Calculated properties

Q: What does MACE-MPA-0 (machine-learned potential) give for cinnabar-phase CdTe (+1.5% (0001) biaxial strain)?
A: The mean atomic volume is 32.7 Å³ per atom.
When unstrained CdTe (F-43m) is measured, the volume is 34.01 Å³/atom (diffraction).